Simulation summary

Ga3AlPAs3 (Pmm2) by revM06 => calculated Eg 3.19 eV
ZrPt2S2Se4 (P3m1) by r2SCAN+D3(BJ) => unit cell dimension a 3.688 angstrom, length of lattice vector c 16.51 angstrom, theoretical density 7.357 g/cm^3, avg. NN distance rNN 2.518 angstrom
HfSe (P63/mmc), with the lattice vectors of TiSe by PBEsol (remark: without LO-TO splitting) => highest Γ-point phonon frequency 282 cm⁻¹
Ta2CoAl3 (R-3m), at 7.5 GPa by BEEF-vdW => calculated Eg 0.00 eV
Hf2GaN (R3m), at p = 10 GPa by PBEsol => V/N 14.4 Å3/atom
Nb3ReS8 (R3m) by GFN1-xTB (tight binding) (remark: doubtful: it relaxed to a cell whose proportions differ from the given one's by over 8%) => elastic tensor component C44 11.35 GPa, Poisson's ratio νH in the Hill approximation 0.316
ordered ScSi0.5Ge0.5 (Amm2) by r²SCAN (remark: without LO-TO splitting) => highest Γ-point phonon frequency 332 cm⁻¹
BaGa2O4 (C2) by PBEsol => hole effective mass (harmonic mean over directions) 1.406 m_0, Hill shear modulus 32.58 GPa, polycrystalline Young's modulus (Hill) 84.89 GPa, maximum phonon frequency at Γ (simulation cell) 760.8 cm⁻¹, Poisson's ratio νH in the Hill approximation 0.303, vL (polycrystal) 4.713 km s⁻¹
TiGe (Cmcm), with the lattice vectors of ZrGe by r²SCAN => lowest q = 0 optical phonon frequency ν_opt (minus sign if imaginary) 61.44 cm⁻¹
Mg2CdZnTe4 (P-4m2) by PET-OMat-S+D3(BJ) (machine-learned potential) => V/N 32.2 Å3/atom
Pb3Sn3Se2S4 (P1) by r2SCAN+rVV10 => mean nearest-neighbour (NN) distance of sulfur for a coordination number of 3 2.764 angstrom
ordered Cs0.5Rb1.5CoO2 (Amm2) by r²SCAN => V/N 24.1 Å3/atom
LaNbO4 (P21/c) by HSE06 => calculated lowest direct band-gap energy E_dir 3.562 eV; vs experiment: LaNbO4 (monoclinic fergusonite, C2/c): band gap = 4.35 eV (powder, UV-vis diffuse reflectance)
ZrSi2-type HfGe2, +1.5% biaxial (001) strain at constant perpendicular cell length by HSE06 => calculated Eg 0.00 eV; vs experiment: unstrained HfGe2 (Cmcm): band gap = 0 eV (a metal, no gap)
LiN3 (C2/m) by r²SCAN => calculated Eg 4.13 eV
Hf2GeN (P63/mmc), ε_biax = +1.2% in the (0001) plane by PBEsol (remark: doubtful) => energy relative to the unstrained structure 2.582 meV/atom
MoN2F4 (P-1), uniaxially strained by +1.6% along [100], zero transverse strain by LDA => maximum site-projected spin moment 0.966 Bohr magnetons
SnGe (P-3m1), -0.8% biaxial strain in the (0001) plane by r²SCAN => calculated Eg 0.00 eV
Be4Br6ICl (P1) by rVV10 => Hill shear modulus 6.91 GPa, polycrystalline Young's modulus (Hill) 17.49 GPa, maximum phonon frequency at Γ (simulation cell) 584.2 cm⁻¹, Be2Br3I–Be2Br3Cl mixing energy (Cm endmembers as reference) 3.025 meV/atom, Poisson's ratio νH in the Hill approximation 0.266
antiperovskite La3InN (Pm-3m) by LDA => near-Fermi-level density of states (DOS, window half-width ≈ 0.4 eV) 0.559 states/eV per atom
MgZrIrIn (F-43m) by r²SCAN => hole effective mass (harmonic mean over directions) 0.543 m_0
Co2TaSi3 (P-4m2) by r²SCAN => theoretical density 7.670 g/cm^3, avg. NN distance rNN 2.374 angstrom, unit cell dimension a 3.850 angstrom, length of lattice vector c 5.596 angstrom, ⟨d⟩ from the Ta site to its 4 NNs 2.397 angstrom
Sc2Ni3Pt (R-3m) by SevenNet-l3i5 (machine-learned potential) => formation energy from the elements -0.70 eV atom⁻¹
ZrTiNi2Ge4 (P4mm) by HISS (remark: without LO-TO splitting) => highest Γ-point phonon frequency 282 cm⁻¹